DFT results

## boron phosphide (BP) (R-3m)
PBE results
remark: without LO-TO splitting
top zone-centre optical mode: 830 cm-1
experiment: BP (zinc blende, F-43m): highest zone-centre phonon 794 cm⁻¹ (300 K, Raman scattering)

## NbW (Cmmm), +1.5% uniaxial deformation along [010], cell otherwise fixed
optB88-vdW results
remark: without LO-TO splitting
top zone-centre optical mode: 220 cm-1